Computed values

Q: What does MACE-MPA-0+D3(BJ) (machine-learned potential) give for Al2PSb [P-4m2]?
A: The formation energy per atom is -0.27 eV per atom.

Task: estimate the SCAN result for NiAs-type platinum monobismuthide [P6₃/mmc, No. 194].
Answer: formation energy per atom -0.32 eV per atom

Task: estimate the WC result for Zr2RuNb2N5 [R3m].
Answer: formation energy per atom -1.39 eV per atom

Q: What does WC give for rhombohedral GaO₃Y [R3̄c, No. 167] (remark: doubtful: it includes the strain energy of another functional's geometry)?
A: The formation energy per atom is -2.73 eV per atom.

Q: What does rSCAN give for cubic IrMo [Pm3̄m, No. 221]?
A: The formation energy per atom is 0.34 eV per atom.

As measured, GeO2 (phase not stated) has a formation enthalpy of -580 kJ/mol (298 K).
Task: estimate the DFT (r2SCAN) result for β-quartz GeO2 [P6222] (remark: doubtful: it includes the strain energy of another functional's geometry).
Answer: formation energy per atom -1.66 eV per atom

Q: What does DFT-PBE give for monoclinic Ni₂PdPtSi₄ [Pm, No. 6] (remark: doubtful: it includes the strain energy of another functional's geometry)?
A: The formation energy per atom is -0.53 eV per atom.

Task: estimate the PET-OMAD-S (machine-learned potential) result for orthorhombic BiCd₃Sb [Cmme, No. 67].
Answer: formation energy per atom 0.18 eV per atom

As measured, SiC (phase not stated) has a formation enthalpy of -65.3 kJ/mol (298 K, marked uncertain).
Task: estimate the optB86b-vdW result for hexagonal carborundum [P6̄m2, No. 187].
Answer: formation energy per atom 1.03 eV per atom

Q: What does DFT-PBEsol give for TaNbN2 [Imm2]?
A: The formation energy per atom is -1.58 eV per atom.

Q: What does WC give for trigonal N₃Sc₂Y [P3̄m1, No. 164]?
A: The formation energy per atom is -2.22 eV per atom.

Q: What does DFT (LDA) give for tetragonal AlCoIrTi [P4mm, No. 99] (remark: doubtful: it includes the strain energy of another functional's geometry)?
A: The formation energy per atom is -0.71 eV per atom.

Experiment gives AuIn (phase not stated) a formation enthalpy of -10.8 kcal/mol, or -0.234 eV/atom (298.15 K).
Task: estimate the PBE+D3(BJ) result for cubic AuIn [Pm3̄m, No. 221] (remark: doubtful: it includes the strain energy of another functional's geometry).
Answer: formation energy per atom -0.08 eV per atom

As measured, Ta2O5 (phase not stated) has a formation enthalpy of -2100 kJ/mol (298 K).
Task: estimate the DFT-PBE result for tetragonal ditantalum pentoxide [I4/mmm, No. 139].
Answer: formation energy per atom -2.83 eV per atom

Task: estimate the DFT-PBEsol result for a 2D sheet of SeTeW.
Answer: formation energy per atom -0.30 eV per atom

Q: What does MACE-MPA-0 (machine-learned potential) give for hexagonal AlGa₂O₆Sc [P6̄m2, No. 187]?
A: The formation energy per atom is -2.55 eV per atom.

Task: estimate the r2SCAN+rVV10 result for SbB5P6 [Amm2].
Answer: formation energy per atom 0.39 eV per atom

Q: What does r2SCAN+D3(BJ) give for tetragonal CsF₂Rb [P4/mmm, No. 123]?
A: The formation energy per atom is -2.89 eV per atom.

Task: estimate the SevenNet-0 (machine-learned potential) result for orthorhombic Ni₂PdPt [Pmmm, No. 47].
Answer: formation energy per atom -0.04 eV per atom

Task: estimate the rVV10 result for hexagonal MoPtTe₄ [P6̄m2, No. 187].
Answer: formation energy per atom -0.08 eV per atom

Q: What does PBE+D4 give for a 2D sheet of indium sesquitelluride?
A: The formation energy per atom is -0.18 eV per atom.

When NiSi (Pnma) is measured, the formation enthalpy is -86.3 kJ/mol.
Task: estimate the SCAN result for B20 nickel monosilicide [P2₁3, No. 198] (remark: doubtful: it includes the strain energy of another functional's geometry).
Answer: formation energy per atom -0.41 eV per atom

Task: estimate the AM05 result for orthorhombic H₃MgZr [Cmcm, No. 63] (remark: doubtful: it includes the strain energy of another functional's geometry).
Answer: formation energy per atom -0.30 eV per atom

Task: estimate the DFT-PBE result for orthorhombic Ca₆GeO₂Si [Imm2, No. 44].
Answer: formation energy per atom -1.52 eV per atom

Task: estimate the DFT-PBEsol result for tetragonal Cd₂MgMn₃Te₆ [P4/mmm, No. 123].
Answer: formation energy per atom -0.14 eV per atom

Q: What does DFT-PBEsol give for trigonal Mg₃SSeTe [P3m1, No. 156]?
A: The formation energy per atom is -1.11 eV per atom.

Q: What does MACE-MPA-0 (machine-learned potential) give for tetragonal HfNbO₄ [I4₁/a, No. 88]?
A: The formation energy per atom is -3.05 eV per atom.

Q: What does PBE+U give for monoclinic Ni₃O₁₂SmV₄ [C2/m, No. 12]?
A: The formation energy per atom is -2.25 eV per atom.

Task: estimate the rev-vdW-DF2 result for trigonal Al₂InN₆Y₃ [P31m, No. 157].
Answer: formation energy per atom -1.27 eV per atom

Q: What does MACE-MPA-0+D3(BJ) (machine-learned potential) give for monoclinic AlIn₇N₈ [Cm, No. 8]?
A: The formation energy per atom is -0.22 eV per atom.

When MoO2 (P42/mnm) is measured, the formation enthalpy is -130 kcal/mol (tetragonal, TiO2 type, 298 K).
Q: What does DFT-PBE give for rutile MoO2 [P42/mnm] (started as rutile)?
A: The formation energy per atom is -1.78 eV per atom.

Task: estimate the DFT (LDA) result for rhombohedral HgMgS₂ [R3m, No. 160] (remark: doubtful: it includes the strain energy of another functional's geometry).
Answer: formation energy per atom -0.73 eV per atom